PET-OMat-S (machine-learned potential) run on spinel cadmium indium oxide (Fd3̄m, #227) finished: mean atomic volume = 15 Å3/atom; vs expt.: volume 13.75 Å³/atom (diffraction)
DFT-PBE run on galena (lead monosulfide) finished: mean atomic volume = 27 Å3/atom; vs expt.: volume 25.91 Å³/atom (150 K, diffraction)
DFT-PBEsol run on Sc₂In₂GaN₅ (Cm, #8) finished: mean atomic volume = 11 Å3/atom
SevenNet-l3i5 (machine-learned potential) run on NaSnS₂ (R3̄m, #166) finished: mean atomic volume = 23 Å3/atom
DFT-PBE run on Cr5B3 (I4/mcm), -3.6% uniaxial strain along [001] finished: mean atomic volume = 9 Å3/atom; vs expt.: unstrained Cr5B3 (I4/mcm): volume 9.91 Å³/atom (diffraction)
PET-OMAD-S (machine-learned potential) run on LuRuB (P6̄2m, #189) finished: mean atomic volume = 14 Å3/atom
r2SCAN+rVV10 run on TiS₂ (titanium disulphide) (P3̄m1, #164), +3% (0001) biaxial strain finished: mean atomic volume = 20 Å3/atom; vs expt.: unstrained TiS2 (P-3m1): volume 19.14 Å³/atom (diffraction)
DFT-PBEsol run on SiSn (P6₃mc, #186) finished: mean atomic volume = 27 Å3/atom
MACE-MPA-0 (machine-learned potential) run on ZrTi₃O₈ (P2/m, #10) finished: mean atomic volume = 11 Å3/atom
SCAN run on B3 aluminium antimonide, +1% (001) biaxial strain finished: mean atomic volume = 30 Å3/atom; vs expt.: unstrained AlSb (F-43m): volume 28.86 Å³/atom (diffraction)
DFT-PBEsol run on HgMn₃Te₄ (P3̄m1, #164) finished: mean atomic volume = 24 Å3/atom
DFT (r2SCAN) run on YTaO₄ (yttrium orthotantalate) (P4̄m2, #115) finished: mean atomic volume = 11 Å3/atom; vs expt.: YTaO4 (P2/c): volume 12.22 Å³/atom (diffraction)
MACE-MPA-0 (machine-learned potential) run on GaY₂N₃ (P3m1, #156) finished: mean atomic volume = 16 Å3/atom
DFT-PBEsol run on GaP (R-3m), +1% biaxial strain in the (11-20) plane finished: mean atomic volume = 20 Å3/atom; vs expt.: unstrained GaP (F-43m): volume 20.24 Å³/atom (diffraction)
EAM (force field) run on CoAgCuPd (P3m1), +1.6% biaxial strain in the (0001) plane finished: mean atomic volume = 16 Å3/atom
DFT-PBE run on TmFeSi₃ (Cmmm, #65) finished: mean atomic volume = 16 Å3/atom
DFT (r2SCAN) run on B2 MgPd, under uniaxial strain of +1% in the [001] direction finished: mean atomic volume = 16 Å3/atom; vs expt.: unstrained MgPd (Pm-3m): volume 15.19 Å³/atom (diffraction)
DFT-PBE run on Ba2Ti2Se3Te3 (P-6m2) finished: mean atomic volume = 30 Å3/atom
vdW-DF-cx run on Hf₂TiS₆ (P3̄m1, #164) finished: mean atomic volume = 21 Å3/atom
DFT-PBEsol run on Al₂Ga₂P₃As (Pm, #6) finished: mean atomic volume = 21 Å3/atom
SevenNet-l3i5 (machine-learned potential) run on W₂Rh₃Co₃ (Amm2, #38) finished: mean atomic volume = 13 Å3/atom
PBE+D3(BJ) run on KLiAu₂S₂ (Amm2, #38), +0.8% (001) biaxial strain finished: mean atomic volume = 24 Å3/atom
GFN1-xTB (tight binding) run on Mo₄SSe₇ (P3m1, #156) (remark: doubtful: it relaxed to a cell whose proportions differ from the given one's by over 8%) finished: mean atomic volume = 20 Å3/atom
DFT-PBEsol run on HgB2TiO6 (R-3), -1.5% biaxial strain in the (0001) plane finished: mean atomic volume = 10 Å3/atom